DFT results

1. BaAl2ZrO6 (P4/mmm): evGW0@r²SCAN computed E_g 3.23 eV
2. Cr3B4 (Immm), under uniaxial strain of -2.4% in the [001] direction: DFT-PBEsol computed E_g 0.00 eV [lab value: unstrained Cr3B4 (Immm): band gap 0 eV (metallic, no gap)]
3. RbIF6 (R-3m): hybrid DFT (HSE06) computed E_g 5.11 eV
4. tetragonal Cr2B, under uniaxial strain of -1% in the [001] direction: DFT-PBEsol computed E_g 0.00 eV [lab value: unstrained Cr2B (tetragonal, I4/mcm): band gap 0 eV (metallic, no gap)]
5. NbC (P-6m2), under uniaxial strain of +0.8% in the [0001] direction: HSE12 computed E_g 0.00 eV [lab value: unstrained NbC (NaCl type, Fm-3m): band gap 0 eV (a metal, no gap)]
6. AuCuSb (F-43m): DFT (LDA) computed E_g 0.00 eV
7. LaLuAl2O6 (P4/mmm), under 3 GPa pressure: hybrid DFT (HSE06) computed E_g 4.72 eV
8. B2 CoGa (Pm-3m), under 10 GPa pressure: DFT (LDA) computed E_g 0.00 eV
9. orthorhombic Sr2Ge: HSE06@PBE computed E_g 0.85 eV
10. CoNi4 (I4/m), +1.5% shear strain between [110] and [001]: DFT-PBEsol computed E_g 0.00 eV
11. Ba2HfOS3 (Immm), +0.5% biaxial strain in the (001) plane: SCAN0 computed E_g 3.53 eV
12. In4B3P7 (Imm2), at 3 GPa: hybrid DFT (HSE06) computed E_g 1.08 eV
13. ordered Sn0.6Ge0.1Si0.3 (R3m), under biaxial strain of -1.5% in the (0001) plane: DFT (r2SCAN) computed E_g 0.00 eV
14. ZnGa2GeO6 (R3), with the lattice vectors of ZnIn2GeO6: sX-LDA computed E_g 3.37 eV
15. Ba3Sc2Cu2O5S2 (I4/mmm), under biaxial strain of +0.5% in the (110) plane: DFT-PBEsol computed E_g 1.63 eV [lab value: unstrained Ba3Sc2Cu2O5S2 (I4/mmm): band gap 3.27 eV (powder, diffuse reflectance)]
16. VHfSe3Te (Pm): HSE06+D3(BJ) computed E_g 0.00 eV
17. HfZrMo4O16 (Pm), +1.6% biaxial strain in the (001) plane: WC computed E_g 3.13 eV
18. BaGdO6I (P312): LC-ωPBE computed E_g 9.30 eV
19. Bi4S3 (R-3m): HSE06+D3(BJ) computed E_g 0.00 eV
20. Ir4Ni5Pt (Amm2): DFT-PBEsol computed E_g 0.00 eV
21. CdHg2S2Se (R3m): CAM-B3LYP computed E_g 3.06 eV
22. Ga2BN3 (Imm2): hybrid DFT (HSE06) computed E_g 4.10 eV
23. Li2CuBiS4 (I-42m): mTASK computed E_g 0.23 eV
24. Pb2Si6C7Ge (R3m): TASK computed E_g 0.00 eV